Task: estimate the PBEsol result for NbW2Ge3Si3 [I4mm, no. 107] (-2% biaxial strain in the (100) plane) (remark: doubtful).
Answer: strain energy per atom 13.52 meV per atom

Task: estimate the PBE result for InY6Li [P-6m2, no. 187].
Answer: min. optical phonon freq. at Γ (imag. as negative) -51.11 cm-1

Task: estimate the MACE-MPA-0 (machine-learned potential) result for RuTi2 [Fm-3m, no. 225].
Answer: ΔEf -0.13 eV per atom

Task: estimate the PBEsol result for Pb3ZrTi2O9 [P4mm, no. 99] (+2% biaxial strain in the (001) plane).
Answer: CBM effective mass 0.83 m_0

Q: What does PBE give for InAlPAs [Pmm2, no. 25]?
A: The computed electronic band gap is 0.88 eV.

Q: What does PBEsol give for LuNi5 [P6/mmm, no. 191]?
A: The lattice constant a is 4.760 Å, the lattice parameter c is 3.898 Å, the volumetric mass density is 10.17 g cm⁻³ and the average nearest-neighbor distance ⟨dNN⟩ is 2.443 Å.
Measurements on it find a = 4.832 Å.

Q: What does TPSS give for SrCaSnZrO6 [F-43m, no. 216]?
A: The computed minimum direct band gap is 4.062 eV.

Task: estimate the PET-MAD-S 1.6 (machine-learned potential) result for NbTi3O8 [C2/m] (-1.2% biaxial strain in the (100) plane).
Answer: mean atomic volume 10.7 Å3/atom

Q: What does PBEsol give for GeSi [Fm-3m, no. 225]?
A: The bulk elastic modulus is 92 GPa.

Q: What does LDA give for MoSSe [P-6m2, no. 187]?
A: The computed minimum direct band gap is 1.425 eV.

Task: estimate the PBE result for CoZnO2 [P3m1, no. 156].
Answer: total magnetic moment per atom 0.73 μB per atom

Task: estimate the r2SCAN result for stannite copper zinc tin selenide (-0.8% uniaxial strain along [100]).
Answer: lattice parameter c 11.45 Å, volumetric mass density 5.641 g cm⁻³, average nearest-neighbor distance ⟨dNN⟩ 2.437 Å, d_min(Se–first shell) 2.407 Å, maximum first-shell Se–neighbour separation r_max 2.584 Å and average strain perpendicular to the loading direction 0.313 %
As measured, unstrained Cu2ZnSnSe4 (I-42m) has a = 5.688, c = 11.401 Å (powder XRD). As measured, unstrained Cu2ZnSnSe4 (stannite, I-42m) has a density of 5.67 g/cm³ (298 K).

Task: estimate the PET-OMat-S (machine-learned potential) result for SnWO5 [Pm, no. 6] (-0.5% biaxial strain in the (001) plane).
Answer: strain energy per atom 0.820 meV per atom and average in-plane normal stress (+ tensile, − compressive) -1.895 GPa

Task: estimate the CHGNet 0.3.0 (machine-learned potential) result for AlBiFe2O6 [R3, no. 146].
Answer: elastic constant C44 40.64 GPa, polycrystalline Poisson's ratio ν (Hill average) 0.352, polycrystalline longitudinal sound velocity 5.463 km s⁻¹, polycrystalline shear wave velocity 2.612 km s⁻¹ and Debye temperature from elastic constants 388.0 K

Q: What does LDA give for cubic perovskite CsCdF3 [Pm-3m] (+3% biaxial strain in the (111) plane, other dimensions held)?
A: The CBM effective mass is 0.38 m_0.

Task: estimate the PBEsol result for GeSiC2 [P3m1] (+2.4% biaxial strain in the (11-20) plane) (remark: doubtful).
Answer: strain energy per atom 19.55 meV per atom

Task: estimate the PBEsol result for MgSiSb2 [R3m, no. 160].
Answer: volumetric mass density 4.045 g cm⁻³, average nearest-neighbor distance ⟨dNN⟩ 2.604 Å, lattice constant a 4.369 Å, lattice parameter c 22.05 Å and avg. NN distance at the Si site (4 neighbors) 2.665 Å

Q: What does PBEsol give for TaH2 (tantalum dihydride) [Fm-3m, no. 225]?
A: The min. optical phonon freq. at Γ (imag. as negative) is 1116 cm-1.

Task: estimate the PBEsol result for Sn2ZnO3 [C2/m, no. 12].
Answer: mean atomic volume 16.0 Å3/atom

Q: What does LDA give for Ge2InBiTe5 [P-3m1, no. 164]?
A: The DOS within ~0.4 eV of EF is 0.237 states/eV per atom.

Q: What does PBE give for TiAlAs2 [P-4m2]?
A: The total magnetic moment per atom is 0.24 μB per atom.

Task: estimate the PBE result for hcp Ni [P63/mmc] (remark: doubtful).
Answer: total magnetic moment per atom 0.59 μB per atom
In experiments on Ni (fcc, Fm-3m), the saturation moment per atom is 0.6 μB.

Task: estimate the HSE06 result for a freestanding sheet of MoS2 (moly disulfide).
Answer: VBM depth below vacuum 6.31 eV

Q: What does PBEsol give for ScTaO4 (scandium orthotantalate) [P-4m2, no. 115]?
A: The lattice constant a is 3.486 Å, the lattice parameter c is 5.147 Å, the volumetric mass density is 7.698 g cm⁻³, the average nearest-neighbor distance ⟨dNN⟩ is 2.015 Å, the d_min(Ta–first shell) is 1.978 Å and the maximum first-shell Ta–neighbour separation r_max is 1.978 Å.